Computed values

| compound | symmetry | case | experimental value | method | remark | result |
|---|---|---|---|---|---|---|
| CaMg$_{8}$Al$_{4}$ | C2/m | neutral native calcium interstitial, 26-site supercell | - | revTPSS | - | mean density of states in a window of roughly ±0.4 eV centred on E$_{F}$ 0.439 states/eV per atom |
| C11b Cr$_{2}$Al | - | yttrium replacing chromium, 1 out of 18 | - | DFT (LDA) | - | mean density of states in a window of roughly ±0.4 eV centred on E$_{F}$ 0.826 states/eV per atom |
| CaCu6Si2 | P4/mmm | Sb substituting for Si, 1 in 8 | - | rev-vdW-DF2 | - | mean density of states in a window of roughly ±0.4 eV centred on E$_{F}$ 0.288 states/eV per atom |
| NbMoSSe$_{3}$ | Pmm2 | phosphorus replacing sulfur, 1 out of 4 | - | r2SCAN+D3(BJ) | - | mean density of states in a window of roughly ±0.4 eV centred on E$_{F}$ 0.480 states/eV per atom |
| CaPtAl4 | P21/m | In substituting for Al (4-fold site), 1 in 16 | - | DFT (r2SCAN) | - | mean density of states in a window of roughly ±0.4 eV centred on E$_{F}$ 0.300 states/eV per atom |
| Ba2Mg6Si3 | P-62m | - | - | DFT (r2SCAN) | - | mean density of states in a window of roughly ±0.4 eV centred on E$_{F}$ 0.357 states/eV per atom |
| Y4RhAl | F-43m | - | - | MS0 | - | mean density of states in a window of roughly ±0.4 eV centred on E$_{F}$ 0.759 states/eV per atom |
| Ni$_{4}$AuIn | F$\bar{4}$3m | tin replacing gold, 1 out of 4 | - | rVV10 | not the ground state; doubtful | mean density of states in a window of roughly ±0.4 eV centred on E$_{F}$ 1.193 states/eV per atom |
| Sr$_{4}$PdAu$_{7}$Sn$_{2}$Ge$_{6}$ | I$\bar{4}$2m | - | - | DFT (r2SCAN) | - | mean density of states in a window of roughly ±0.4 eV centred on E$_{F}$ 0.406 states/eV per atom; energy of mixing ΔE$_{mix}$ (reference states: Sr$_{2}$Pd$_{4}$SnGe$_{3}$ and Sr$_{2}$Au$_{4}$SnGe$_{3}$, both in space group P$\bar{4}$m2) -0.775 meV/atom |
| rock-salt CoO | Fm-3m | - | C44 = 83 GPa (rock salt, single crystal), ordered moment = 3.98 μB (for Co) | DFT (PBEsol) | - | mean density of states in a window of roughly ±0.4 eV centred on E$_{F}$ 1.528 states/eV per atom; elastic tensor component C$_{44}$ -39.85 GPa; maximum spin magnetic moment on a single atom 2.367 μB |
| Zr$_{3}$Co$_{2}$PdAl$_{3}$ | P31m | neutral aluminum monovacancy, 27-site supercell | - | DFT (r2SCAN) | - | mean density of states in a window of roughly ±0.4 eV centred on E$_{F}$ 0.612 states/eV per atom |
| Ag2CuAl | P2/m | - | - | r2SCAN+SOC | - | mean density of states in a window of roughly ±0.4 eV centred on E$_{F}$ 0.271 states/eV per atom |